First-principles data

the samarium silver germanide SmAg₂Ge₂ (I4/mmm) (ε_biax = -2% in the (001) plane) was studied in PBEsol, where its N(E) within ~0.2 eV of EF equals 2.332 states/eV per atom, its spin polarisation near the Fermi level equals 88.30 %, its maximum atom-resolved spin moment equals 5.399 Bohr magnetons, its strain energy equals 6.255 meV/atom and its direction-averaged in-plane stress σip (positive for tension) equals -2.375 GPa. Within r²SCAN, MgRuIn (Amm2) (-3.6% biaxial strain in the (001) plane) is found to have a d_max from In to its first coordination shell of 3.602 angstrom and an out-of-plane strain normal to (001) of 2.911 %. Within PBEsol, Bi2 O5 S1 (P1) is found to have a transverse sound velocity vt of the polycrystalline aggregate of 1.979 km s⁻¹ and a Debye temperature from elastic wave velocities of 271.1 K. La8Sb2Te4SeS (C2/m) was studied in HSE06, where its N(E) within ~0.4 eV of EF equals 0.398 states/eV per atom. Within LDA, the barium iridium platinum selenide BaIrPtSe₆ (P312) (remark: doubtful: it includes the strain energy of another functional's geometry) is found to have a formation energy per atom of -0.4 eV per atom. intermetallic FeCo₃Pt₃ (Cm) was studied in PBEsol+DMFT, where its largest screened d-shell local moment in the paramagnetic phase equals 2.428 Bohr magnetons and its largest instantaneous d-electron local moment equals 2.724 Bohr magnetons. Within PBEsol+DMFT, Hg2Mn2SeTe3 (P3m1) (on the lattice of Hg2Zn2SeTe3) is found to have a largest screened d-shell local moment in the paramagnetic phase of 4.278 Bohr magnetons and a largest instantaneous d-electron local moment of 4.334 Bohr magnetons. Magnéli phase Ti₉O₁₇ ((010) plane strained biaxially by +2%, remaining dimensions unchanged) was studied in r²SCAN, where its avg. NN distance rNN equals 1.911 angstrom, its minimum first-shell distance around O equals 1.840 angstrom and its d_max from O to its first coordination shell equals 2.205 angstrom. ordered In₀.₅Ga₀.₃₇₅Al₀.₁₂₅Sb (P4̄m2) was studied in r2SCAN+rVV10 (remark: doubtful: it includes the strain energy of another functional's geometry), where its formation energy per atom equals -0.2 eV per atom. the strontium chromium niobium oxide Sr₂CrNbO₆ (C2/m) (in the ferromagnetic phase) was studied in mTASK, where its maximum atom-resolved spin moment equals 2.978 Bohr magnetons. In the lab, FePt (P4/mmm) shows an ordered moment of 2.8 μB (for Fe, by neutron diffraction, on a bulk sample). L10 iron platinum (+4.5% shear, axes [110] and [001]) was studied in LDA, where its N(E) within ~0.2 eV of EF equals 0.776 states/eV per atom, its Fermi-surface average of vF equals 4.351 10⁵ m/s, its spin polarisation near the Fermi level equals -13.71 %, its maximum atom-resolved spin moment equals 2.692 Bohr magnetons, its strain energy equals 12.01 meV/atom and its shearing stress equals 6.463 GPa. Within PET-OMAD-S (machine-learned potential), ordered CuGaSeTe₀.₅S₀.₅ (P1) is found to have a formation energy per atom of -0.4 eV per atom. Within PBEsol+DMFT, the titanium tin selenide TiSn₂Se₆ (R3̄) (fixed TiSn₂S₆ cell) is found to have a largest screened d-shell local moment in the paramagnetic phase of 0.084 Bohr magnetons, a largest instantaneous d-electron local moment of 1.442 Bohr magnetons and a quasiparticle mass enhancement of 1.056. ordered AlP₀.₂As₀.₆Sb₀.₂ (C222) (C2 site ordering, fraction of unlike pairs = 40%) was studied in r²SCAN, where its volume equals 24 A^3/atom. intermetallic FeCo₁₀Ni (Pmm2) was studied in r²SCAN (remark: doubtful: it includes the strain energy of another functional's geometry), where its formation energy per atom equals 0.0 eV per atom. the indium gallium arsenide In₂GaAs₃ (C2/m) (ε_biax = -1% in the (001) plane) was studied in r²SCAN, where its N(E) within ~0.4 eV of EF equals 0.298 states/eV per atom, its strain energy equals 2.385 meV/atom and its direction-averaged in-plane stress σip (positive for tension) equals -1.543 GPa. Cd1 Li2 S2 Se2 Si1 (Pm) was studied in r²SCAN, where its onset of the high-absorption region (α ≥ 10/μm) equals 3.549 eV, its R at 589 nm equals 17.22 %, its RI at 589 nm equals 2.418, its k at 589 nm equals 0.000, its RI at 193 nm equals 2.323 and its k at 193 nm equals 1.231. Within MACE-MPA-0 (machine-learned potential), C1 Si1 W1 Zr1 (R3m) is found to have a second-order elastic constant C44 of 60.15 GPa, a Poisson's ratio from the Hill-averaged bulk and shear moduli of 0.303, a longitudinal sound velocity vl (polycrystalline) of 4.728 km s⁻¹, a transverse sound velocity vt of the polycrystalline aggregate of 2.514 km s⁻¹ and a Debye temperature from elastic wave velocities of 345.1 K. Within r²SCAN, Li4CdN2 (C2/m) (-1.2% biaxial strain in the (0001) plane) (remark: doubtful) is found to have a k at 589 nm of 0.283. intermetallic TaMoW₂Co₈ (P3m1) was studied in HSE06, where its volume equals 12 A^3/atom. Within DD-PBE0, the calcium magnesium tungsten oxide Ca₃MgW₄O₁₆ (C2) is found to have a calculated smallest valence-to-conduction band gap at the same k-point of 5.566 eV. intermetallic Ti₂TaMo₅ (P4₂/mmc) was studied in N12, where its volume equals 16 A^3/atom. Within LDA, the lead hafnium zirconium oxide Pb₂Hf₂ZrO₈ (C2/m) (P = 10 GPa) is found to have a calculated band gap Eg of 3.1 eV. Within PET-MAD-S 1.6 (machine-learned potential), Ag2 Cd1 S3 Si1 Te1 (Cm) (remark: without LO-TO splitting) is found to have a maximum zone-center phonon frequency (no LO-TO splitting) of 486 cm-1. Within PBEsol, Ge1 Mg2 Te4 (I4̄2m) is found to have a me* of 0.56 m0. the manganese tungsten nitride MnWN₂ (P6₃/mmc) was studied in PBEsol, where its volume equals 9 A^3/atom. Within r²SCAN, Ba2GaAgO4 (P4/mmm) is found to have a me* of 0.27 m0. Within PBEsol, Ca4Au2O (P21/m) is found to have a volume of 25 A^3/atom. Ta3Mn2Ni (Cmmm) was studied in SCAN+rVV10, where its N(E) within ~0.2 eV of EF equals 0.804 states/eV per atom. As measured, PbSnS3 (orthorhombic, Pnma) at ambient pressure has a density of 5.96 g/cm³. Within r²SCAN, the lead tin sulfide PbSnS₃ (Pm3̄m) (P = 12 GPa) is found to have a length of lattice vector a of 4.757 angstrom, a density of 6.510 g cm⁻³, an avg. NN distance rNN of 2.576 angstrom and a Pb-site bond length averaged over the 12 nearest neighbours of 3.364 angstrom. Hf2OsAl3 (P63/mmc) was studied in LDA (VWN), where its N(E) within ~0.4 eV of EF equals 0.660 states/eV per atom. intermetallic VPt₃ (P6₃/mmc) was studied in MEAM (force field), where its Hill shear modulus equals 92.95 GPa, its Young's modulus E in the Hill approximation equals 251.4 GPa, its energy relative to the Pm3̄m phase equals 16.32 meV/atom, its Poisson's ratio from the Hill-averaged bulk and shear moduli equals 0.352, its longitudinal sound velocity vl (polycrystalline) equals 4.724 km s⁻¹ and its transverse sound velocity vt of the polycrystalline aggregate equals 2.256 km s⁻¹.